Calculated properties

We ran r²SCANh on rhombohedral lithium niobium oxide (LiNbO$_3$) (R$\bar{3}$c, #167) (on the lattice of LiUO3) and found that its theoretical lowest direct bandgap is 2.929 eV. Measurements on unstrained LiNbO3 (R3c) find a smallest direct gap of 4.0 eV (single crystal, 298 K, direct transition). When anatase TiO$_2$ is calculated with r2SCAN, the cell volume per atom is 11.5 Å3/atom. Measurements on TiO2 (I41/amd) find a volume of 11.36 Å³/atom (diffraction).